Calculated properties

PBEsol run on tetragonal NbNO [I41md, no. 109], +2% [110] uniaxial strain finished: volume = 13.0 Å³/atom; vs experimental value: unstrained NbNO (P21/c): volume = 10.65 Å³/atom (diffraction)